Calculated properties

At the DFT (r2SCAN) level, anti-CdI2-type tantalum hemicarbide shows a N(E) within ~0.2 eV of EF of 0.220 states/eV per atom, an average electron speed at the Fermi level of 5.002 10⁵ m/s, an intraband plasma frequency ωp (isotropic average) of 3.809 eV, an intraband plasma energy for polarisation parallel to the basal plane of 3.665 eV, an unscreened plasma frequency along c of 4.082 eV and a directionally averaged resistivity–mean free path product of 22.43 10⁻¹⁶ Ω m².
At the WC level, NbTa [P4/nmm, no. 129] (at the lattice parameters of TaMo) shows a N(E) within ~0.2 eV of EF of 1.244 states/eV per atom and an average electron speed at the Fermi level of 5.481 10⁵ m/s.
According to DFT-PBE, Ru₃WTi₂ [P4/mmm, no. 123] has a N(E) within ~0.2 eV of EF of 0.667 states/eV per atom.
At the DFT (r2SCAN) level, PdW₂B₂ [Immm, no. 71] shows a N(E) within ~0.2 eV of EF of 0.294 states/eV per atom, a Voigt–Reuss–Hill shear modulus of 133.5 GPa, a Young's modulus E in the Hill approximation of 350.5 GPa, an intraband plasma frequency ωp (isotropic average) of 3.586 eV, a directionally averaged resistivity–mean free path product of 17.98 10⁻¹⁶ Ω m² and a Poisson's ratio (Hill) of 0.312.
According to DFT (r2SCAN), Li [Im-3m] (+1.6% biaxial strain in the (001) plane) has a N(E) within ~0.2 eV of EF of 0.438 states/eV per atom, an average electron speed at the Fermi level of 9.244 10⁵ m/s, an intraband plasma frequency ωp (isotropic average) of 6.974 eV, an intraband plasma energy for polarisation parallel to the basal plane of 6.946 eV, an unscreened plasma frequency along c of 7.028 eV and a directionally averaged resistivity–mean free path product of 9.605 10⁻¹⁶ Ω m². Experiment gives unstrained Li (Im-3m) a plasma energy of 6.4 eV (by fitting optical data).
At the DFT-PBEsol level, fluorite-type scandium dihydride [Fm-3m, no. 225] shows a N(E) within ~0.2 eV of EF of 0.233 states/eV per atom, an average electron speed at the Fermi level of 5.665 10⁵ m/s, an intraband plasma frequency ωp (isotropic average) of 4.797 eV and a directionally averaged resistivity–mean free path product of 12.37 10⁻¹⁶ Ω m².
At the DFT-PBE level, Co₆MoNb [P-6m2, no. 187] shows a N(E) within ~0.2 eV of EF of 1.043 states/eV per atom.
At the PW91 level, NbTiCN [P4/mmm, no. 123] shows a N(E) within ~0.2 eV of EF of 0.365 states/eV per atom and an average electron speed at the Fermi level of 7.491 10⁵ m/s.
According to DFT-PBE, face-centered cubic iridium (at a pressure of 10 GPa) has a N(E) within ~0.2 eV of EF of 0.861 states/eV per atom, an average electron speed at the Fermi level of 8.280 10⁵ m/s, an intraband plasma frequency ωp (isotropic average) of 10.98 eV and a directionally averaged resistivity–mean free path product of 3.622 10⁻¹⁶ Ω m². In the lab, Ir (Fm-3m) shows a product of resistivity and mean free path of 3.8 10⁻¹⁶ Ω m² (film, 295 K, by Fuchs' model, Fuchs-Sondheimer fit of resistivity against thickness).
At the DFT-PBE level, Rh₃Nb [Pm-3m, no. 221] shows a N(E) within ~0.2 eV of EF of 0.602 states/eV per atom, an average electron speed at the Fermi level of 5.032 10⁵ m/s, a Voigt–Reuss–Hill shear modulus of 146.3 GPa, a Young's modulus E in the Hill approximation of 367.3 GPa, an elastic stiffness c11 of 394.9 GPa and an elastic stiffness c12 of 177.9 GPa.
According to DFT-PBEsol, Mo₃Nb [P2/m, no. 10] has a N(E) within ~0.2 eV of EF of 0.498 states/eV per atom, an average electron speed at the Fermi level of 7.332 10⁵ m/s, a Voigt–Reuss–Hill shear modulus of 110.3 GPa, a Young's modulus E in the Hill approximation of 289.2 GPa, an intraband plasma frequency ωp (isotropic average) of 7.697 eV and a directionally averaged resistivity–mean free path product of 7.551 10⁻¹⁶ Ω m².
According to DFT (r2SCAN), AlCo₂Ta [P4/mmm, no. 123] has a N(E) within ~0.2 eV of EF of 0.618 states/eV per atom, an average electron speed at the Fermi level of 4.242 10⁵ m/s, a Voigt–Reuss–Hill shear modulus of 105.4 GPa, a Young's modulus E in the Hill approximation of 272.4 GPa, an elastic stiffness c11 of 343.2 GPa and an elastic stiffness c12 of 164.2 GPa.
At the AM05 level, MoTaCN [P3m1, no. 156] shows a N(E) within ~0.2 eV of EF of 0.259 states/eV per atom and an average electron speed at the Fermi level of 3.739 10⁵ m/s.
According to r2SCAN+rVV10, alpha-Sn [Fd-3m] (-1.2% biaxial strain in the (111) plane) has a N(E) within ~0.2 eV of EF of 0.027 states/eV per atom, a strain energy of 3.207 meV per atom and a half-trace of the in-plane stress tensor (compression negative) of -1.248 GPa.
At the DFT-PBEsol level, YRu2P2 [I4/mmm] shows a N(E) within ~0.2 eV of EF of 0.370 states/eV per atom, a Voigt–Reuss–Hill shear modulus of 108.7 GPa, a Young's modulus E in the Hill approximation of 272.0 GPa, an elastic stiffness c11 of 349.6 GPa, an elastic stiffness c12 of 135.6 GPa and an elastic stiffness c13 of 102.5 GPa.
According to DFT-PBE, CsCl-type RuSi [Pm-3m] (+1.5% uniaxial strain along [110]) (remark: doubtful) has a N(E) within ~0.2 eV of EF of 0.134 states/eV per atom.